{"compound": "AgPbLaTeO6", "space_group": "F-43m", "method": "DFT (r2SCAN)", "remark": "doubtful", "hole effective mass (harmonic mean over directions) [m0]": 0.736}
{"compound": "YGaAl6O12", "space_group": "P1, #1", "method": "DFT-PBE", "hole effective mass (harmonic mean over directions) [m0]": 4.303}
{"compound": "Au3In5Sn3Sb", "space_group": "Amm2, #38", "system": "-1.5% (001) biaxial strain", "method": "MACE-MPA-0 (machine-learned potential)", "elastic strain energy [meV/atom]": 2.095, "average in-plane stress (tensile positive) [GPa]": -0.836}
{"compound": "gallium(III) nitride", "system": "+1% (0001) biaxial strain", "method": "GW (G0W0@PBE)", "calculated smallest valence-to-conduction band gap at the same k-point [eV]": 2.656, "observed": "unstrained GaN (P63mc): band gap 3.39 eV (bulk)"}
{"compound": "Ge2In2STe4", "space_group": "Cm, #8", "method": "HSE03", "calculated smallest valence-to-conduction band gap at the same k-point [eV]": 0.709}
{"compound": "FeCoPtNi", "space_group": "Pmm2", "system": "+1.6% uniaxial strain along [010], other dimensions held", "method": "DFT-PBE", "net magnetic moment μ [μB per atom]": 1.38, "observed": "unstrained Fe0.25Co0.25Ni0.25Pt0.25 (alloy, Fm-3m): saturation moment per atom 1.456 μB (50 K, isothermal magnetization curve)"}
{"compound": "Ba2TaTiO6", "space_group": "Fm-3m, #225", "method": "DFT-PBE", "V/N [Å^3/atom]": 13.6}
{"compound": "ordered AlSb0.5As0.5", "space_group": "P-4m2, #115", "system": "ordered P222 structure", "method": "PET-OMAD-S+D3(BJ) (machine-learned potential)", "relative energy vs. P-4m2 ordering [meV/atom]": 0.065}
{"compound": "GaBS2", "space_group": "P-6m2, #187", "method": "rev-vdW-DF2", "remark": "without LO-TO splitting", "highest Γ-point phonon frequency [cm^-1]": 963}
{"compound": "ordered Ge2.5Si0.5N4", "space_group": "R-3m, #166", "system": "-2.4% [1-100] uniaxial strain", "method": "DFT (r2SCAN)", "electron effective mass [m0]": 0.36}
{"compound": "Al6P5As", "space_group": "P-4m2, #115", "method": "PBE+D3(BJ)", "calculated band gap [eV]": 1.38}
{"compound": "rutile-type silicon dioxide", "method": "DFT (r2SCAN)", "V/N [Å^3/atom]": 7.8, "observed": "volume 7.75 Å³/atom (diffraction)"}
{"compound": "CaF2-type cobalt disilicide", "method": "DFT (LDA)", "V/N [Å^3/atom]": 12.3, "observed": "volume 12.87 Å³/atom (diffraction)"}
{"compound": "Bi4Sb2Te9", "space_group": "C2/m, #12", "system": "-4.5% [010] uniaxial strain", "method": "PBE+D3(BJ)", "remark": "doubtful: the gap is so narrow that the bands may be crossed or inverted", "calculated band gap [eV]": 0.02}
{"compound": "theta-CuGa2", "method": "DFT (r2SCAN)", "remark": "without LO-TO splitting", "highest Γ-point phonon frequency [cm^-1]": 247}
{"compound": "ordered Sn0.5Si0.5Sb", "space_group": "P4/mmm, #123", "method": "DFT-PBEsol", "ΔHf [eV atom⁻¹]": 0.25}
{"compound": "MoSiC2", "space_group": "P-4m2, #115", "method": "DFT-PBE", "frequency of the lowest Γ-point optical mode (negative values denote imaginary frequencies) [cm^-1]": 197.7}
{"compound": "Zr2CAl MAX phase", "system": "at the lattice parameters of Zr2CSn", "method": "SCAN", "density of electronic states g(E) within roughly 0.2 eV on either side of the Fermi level [states/eV per atom]": 0.305}
{"compound": "ZIS", "space_group": "Ama2, #40", "method": "PET-OMat-S (machine-learned potential)", "V/N [Å^3/atom]": 25.0, "observed": "ZnIn2S4 (R3m): volume 22.90 Å³/atom (diffraction)"}
{"compound": "Mo4SSe4Te3", "space_group": "P3m1", "system": "+1% biaxial strain in the (0001) plane", "method": "PET-OMat-S+D3(BJ) (machine-learned potential)", "remark": "without LO-TO splitting", "highest Γ-point phonon frequency [cm^-1]": 416}
{"compound": "Sb2GaP3", "space_group": "P-6m2, #187", "method": "DFT-PBEsol", "ΔHf [eV atom⁻¹]": 0.22}
{"compound": "spinel silicon nitride", "method": "PET-MAD-S 1.6 (machine-learned potential)", "energy per atom referenced to the P63/m structure [meV/atom]": 161.1}
{"compound": "15R-zinc sulphide", "system": "-3.6% [11-20] uniaxial strain, lateral dimensions fixed", "method": "DFT-PBEsol", "hole effective mass (harmonic mean over directions) [m0]": 0.426, "elastic strain energy [meV/atom]": 11.04, "σ (uniaxial, tension positive) [GPa]": -4.936, "observed": "unstrained ZnS (phase not stated): hole mass 0.59 m_e"}
{"compound": "L10 platinum manganese", "system": "+3% (001) biaxial strain", "method": "DFT-PBEsol", "remark": "doubtful: the run may have ended in a false, metastable or unconverged electronic or spin state", "density of electronic states g(E) within roughly 0.4 eV on either side of the Fermi level [states/eV per atom]": 0.526, "highest phonon frequency at q = 0 for the cell used in the calculation [cm^-1]": 230.4, "largest atomic spin magnetic moment [μB]": 3.566, "elastic strain energy [meV/atom]": 15.11, "average in-plane stress (tensile positive) [GPa]": 5.557, "observed": "unstrained MnPt (P4/mmm): ordered moment 4.3 μB (for Mn, atomically ordered)"}
{"compound": "Pt4SiPb3", "space_group": "Pm", "method": "DFT (r2SCAN)", "density [g/cm³]": 14.31, "nearest-neighbor distance averaged over all atoms [Å]": 2.570, "unit-cell edge length c [Å]": 6.744, "average distance from the Pb site to its 8 nearest neighbors [Å]": 3.096}
{"compound": "Fe2Co2Ni", "space_group": "I4mm", "system": "+2.4% shear strain between [110] and [001]", "method": "DFT-PBEsol", "nearest-neighbor distance averaged over all atoms [Å]": 2.374, "shortest center-to-vertex distance in the Fe coordination polyhedron [Å]": 2.378, "maximum first-shell bond length around iron [Å]": 2.808}
{"compound": "α-germanium(IV) nitride", "system": "-0.5% (0001) biaxial strain", "method": "PET-OMat-S (machine-learned potential)", "V/N [Å^3/atom]": 12.7}
{"compound": "KAuSeO6", "space_group": "P312, #149", "method": "HSE06@PBE", "calculated band gap [eV]": 2.94}
{"compound": "ZrWSi4", "space_group": "P2, #3", "method": "MACE-MPA-0 (machine-learned potential)", "ΔHf [eV atom⁻¹]": -0.37}
{"compound": "cubic PbTiO3", "space_group": "Pm-3m", "system": "started as Pmmm", "method": "DFT (LDA)", "polycrystalline shear wave velocity [km/s]": 3.510, "θD^el [K]": 512.7, "observed": "PbTiO3 (P4mm): Debye temperature 337 K (polycrystal, calorimetric, specific heat)"}
{"compound": "Hf2TiSe6", "space_group": "Immm, #71", "method": "revPBE", "density of electronic states g(E) within roughly 0.2 eV on either side of the Fermi level [states/eV per atom]": 0.539, "spin polarisation of the electronic states near the Fermi level [%]": 64.90, "largest atomic spin magnetic moment [μB]": 0.526}
{"compound": "In3Al2GaSe6", "system": "sheet, +1.5% uniaxial strain along a shortest lattice vector", "method": "DFT-PBE", "nearest-neighbor distance averaged over all atoms [Å]": 2.575, "vertical distance between the top and bottom atoms [Å]": 5.124, "shortest center-to-vertex distance in the Se coordination polyhedron [Å]": 2.498, "maximum first-shell bond length around selenium [Å]": 2.666, "in-plane transverse strain [%]": -0.361}